## gallium nitride, +2% equibiaxial strain in (101̄0)
PBE0 results
volume: 11.7 Å³ per atom
expt.: unstrained GaN (P63mc): volume = 11.52 Å³/atom (diffraction)

## CdCaK₂Sb₂ (P4̄m2)
HSE06 results
computed bandgap energy: 1.29 eV

## Ti2PdAl3 (R-3m)
PBEsol+SOC results
magnetization M: 0.26 μ_B/atom

## ZnHgSe₂ (R3m)
r2SCAN results
crystallographic density Dx: 6.769 g/cc
mean nearest-neighbour distance: 2.525 Å
unit-cell parameter a: 4.169 Å
lattice parameter c: 41.45 Å
average distance from the Se site to its 4 nearest neighbors: 2.570 Å

## Ca3Pd2Au (P4/mmm)
vdW-DF results
density of states N(E) averaged over approximately EF ± 0.2 eV: 0.396 states/eV per atom

## SnGeP₂ (I4̄2d)
HSE06 results
remark: without LO-TO splitting
top zone-centre optical mode: 373 cm-1

## AgLi2LaP2 (P-3m1), +3% uniaxial strain along [0001]
PBEsol results
volume: 17.7 Å³ per atom

## Y2VAu3 (R-3m)
PBEsol results
volume: 19.9 Å³ per atom

## In₄Ag₂Zr (P4/mmm)
HSE06 results
density of states N(E) averaged over approximately EF ± 0.2 eV: 0.281 states/eV per atom

## manganese aluminum boride MAB phase (Cmmm), +3% equibiaxial strain in (001), other strain components zero
HSEsol results
remark: doubtful: the cell isn't fully relaxed
computed bandgap energy: 0.00 eV
expt.: unstrained Mn2AlB2 (Cmmm): band gap = 0 eV (metallic, no gap)

## Zn₄SeS₃F₄ (P1)
r2SCAN results
formation enthalpy: -1.47 eV/atom

## Ba₂P (Fm3̄m)
r2SCAN results
computed bandgap energy: 0.00 eV

## In3Al3P5Sb (P3m1)
PBEsol results
Debye temperature ΘD from the average sound velocity: 315.5 K

## CuPd (R3̄m)
r2SCAN results
ρλ figure of merit for basal-plane transport: 7.294 10⁻¹⁶ Ω m²
(ρλ)_c: 11.95 10⁻¹⁶ Ω m²

## Na2RuZnC6N6 (Fm-3m)
PBEsol results
computed direct gap Eg,dir: 3.263 eV

## TaTi₂YO₈ (I4̄m2)
PBEsol results
min. optical phonon freq. at Γ (imag. as negative): 100.0 cm-1
⟨ε∞⟩: 5.216
zero-frequency electronic refractive index (directional average): 2.284
extraordinary minus ordinary refractive index: 0.220

## Al₃BP₃As (Pmm2), -0.75% equibiaxial strain in (001)
mBEEF results
volume: 18.3 Å³ per atom

## ZnSnS₂ (R3m), +1.5% equibiaxial strain in (0001)
LDA results
computed direct gap Eg,dir: 0.826 eV

## YSbO3 (R3m)
PBEsol results
volume: 17.4 Å³ per atom

## Mg₅Cd₂Te₇ (R3m)
MACE-MPA-0+D3(BJ) (machine-learned potential) results
formation enthalpy: -0.68 eV/atom

## ScMg₃S₄ (Cmmm)
rev-vdW-DF2 results
density of states N(E) averaged over approximately EF ± 0.2 eV: 0.357 states/eV per atom

## Cs₃SO₄F (P4̄3m)
HSE06 results
unit-cell parameter a: 5.967 Å
crystallographic density Dx: 4.015 g/cc
mean nearest-neighbour distance: 2.145 Å

## NaAlP2S6 (C2)
r2SCAN+D3(BJ)-ATM results
conduction-band effective mass: 0.61 m₀

## CsGeTeS₂ (P1)
r2SCAN+D3(BJ)-ATM results
computed bandgap energy: 1.50 eV

## Pt₂Nb₃V₃ (Pmm2), same cell size and shape as Ta₃Nb₃Pt₂
PBEsol results
density of states N(E) averaged over approximately EF ± 0.2 eV: 1.455 states/eV per atom
degree of spin polarisation around EF: 17.65 %
highest spin magnetic moment among all atomic sites: 0.364 Bohr magnetons

## In2AlP2As (I-4m2)
DD-RSH-CAM results
computed direct gap Eg,dir: 1.588 eV

## VZr₃C₂N₂ (P6̄m2)
r2SCAN results
formation enthalpy: -1.25 eV/atom

## CsNa4H5 (C2/m)
r2SCAN+D3(BJ) results
remark: doubtful: it includes the strain energy of another functional's geometry
formation enthalpy: -0.25 eV/atom

## Ga₂TeS (P3̄m1), under +4.5% shear between [11̄00] and [0001]
r2SCAN+D3(BJ) results
mean nearest-neighbour distance: 2.460 Å
shortest S–neighbor distance in the first coordination shell: 2.408 Å
maximum distance from S to its first-shell neighbors: 2.408 Å

## InGa₂NSb₂ (Cm)
PBEsol results
density of states N(E) averaged over approximately EF ± 0.4 eV: 0.100 states/eV per atom

## Cd₅S₂Se₂Te (R3m)
LDA results
formation enthalpy: -0.45 eV/atom

## B4AsBi3 (I-42m)
PET-OMAD-S (machine-learned potential) results
formation enthalpy: 0.64 eV/atom